GW (G0W0 from PBE) predicts that ScInN2 (space group P3m1) (on the lattice of ScGaN2) has a calculated minimum vertical band gap of 2.811 eV.
DFT (PBE) gives Zr3TiO8 (space group Amm2) (-1.5% uniaxial strain along [100]) a calculated minimum vertical band gap of 2.808 eV.
SCAN gives BaFe2NbO6 (space group R3) a DOS within ~0.2 eV of E_F of 0.661 states/eV per atom and a maximum local spin moment of 3.792 μB.
PET-OMAD-S (machine-learned potential) predicts that SiO2 (space group I41/amd) has a volume per atom of 8.6 A^3/atom. When SiO2 (P3221) is measured, the volume is 12.54 Å³/atom (diffraction).
PET-OMat-S (machine-learned potential) predicts that Al1 Cu2 Ni1 (space group P2/m, No. 10) has a lowest q = 0 optical phonon frequency ν_opt (minus sign if imaginary) of 95.28 1/cm.
mBJ gives Pb2HfTiO6 (space group I4/m) (-2.25% biaxial strain in the (001) plane) a calculated band gap of 2.84 eV.
DFT-LDA predicts that Cd1 Mg3 O6 Zn2 (space group P3m1, No. 156) has a calculated band gap of 0.70 eV.
HSE06 hybrid DFT predicts that MoV3O8 (space group C2/m) (+1.5% biaxial strain in the (001) plane, other dimensions held) has a net magnetic moment μ of 0.42 μ_B/atom.
DFT-LDA predicts that ordered Mg₀.₅Zn₀.₅O (space group P3m1, No. 156) has a formation energy of -2.19 eV/atom.
DFT (PBE) predicts that Cd2HgZnS4 (space group P3m1) (-1.6% biaxial strain in the (0001) plane) has a CBM effective mass of 0.10 mₑ.
DFT (PBE) predicts that Hf3TiSi8 (space group C222) (+2% biaxial strain in the (001) plane) has a volume per atom of 16.2 A^3/atom.
DFT-LDA predicts that hafnium(IV) carbide (space group Fm-3m, No. 225) (in the unit cell of NbC) has a DOS within ~0.2 eV of E_F of 0.134 states/eV per atom.
DFT (PBE) predicts that HfWNb2Si4 (space group Pmmm) (at 20 GPa) has a DOS within ~0.2 eV of E_F of 0.472 states/eV per atom.
DFT (PBEsol) predicts that Al1 Ga3 N2 P2 (space group Cmm2, No. 35) has a bulk elastic modulus of 119 GPa.
vdW-DF gives ordered Hf₀.₅Ti₀.₅Si (space group Pmc2₁, No. 26) (+4.5% isotropic strain within the (001) plane) a calculated band gap of 0.00 eV.
DFT (PBE) gives Fe2 Ni3 Pt3 (space group P4mm, No. 99) a net magnetic moment μ of 1.16 μ_B/atom.
DFT (PBEsol) gives B2 Co3 Gd1 (space group P6/mmm, No. 191) (uniaxially strained by +3% along [0001], zero transverse strain) a mean nearest-neighbour distance of 2.225 Å, a smallest first-neighbour distance of boron of 2.096 Å and a distance from boron to the furthest atom in its first coordination sphere of 2.096 Å.
PBE+U gives Ga1 Li4 Mn3 O8 (space group C2, No. 5) a calculated lowest unoccupied minus highest occupied band energy on the Brillouin-zone sampling grid (can exceed the band gap, 0 if smaller than 0.1 eV) of 0.42 eV.
PET-OMat-S (machine-learned potential) gives ordered Ge₀.₇₅Si₀.₂₅ (space group P-4m2, No. 115) (under uniaxial strain of +0.75% in the [100] direction) a lowest q = 0 optical phonon frequency ν_opt (minus sign if imaginary) of 88.49 1/cm.
MACE-MPA-0 (machine-learned potential) predicts that 6R-CaGe2 (space group R-3m) has a Voigt–Reuss–Hill shear modulus of 32.62 GPa, a VRH-averaged elastic modulus E of 81.74 GPa, an elastic modulus C11 of 96.94 GPa, an elastic modulus C12 of 29.02 GPa, an elastic modulus C13 of 37.75 GPa and an elastic modulus C33 of 93.37 GPa.
LDA+U predicts that Ge1 O4 Te1 (space group Cmmm, No. 65) has a calculated band gap of 0.47 eV.
PBE+D3(BJ) gives As3 Bi2 Br3 Sb2 (space group Cm, No. 8) (under uniaxial strain of -3.6% in the [010] direction) a DOS within ~0.2 eV of E_F of 0.255 states/eV per atom, a strain energy per atom of 4.771 meV atom⁻¹ and a σ_uniaxial (tensile > 0) of -1.514 GPa.
r2SCAN meta-GGA gives Bi1 Ge2 K1 O6 (space group I-42m, No. 121) (in the unit cell of KBiHf₂O₆) a calculated minimum vertical band gap of 0.472 eV.
DFT (PBEsol) gives As1 Br1 Co1 Hg1 (space group P3m1, No. 156) a formation energy of -0.09 eV/atom.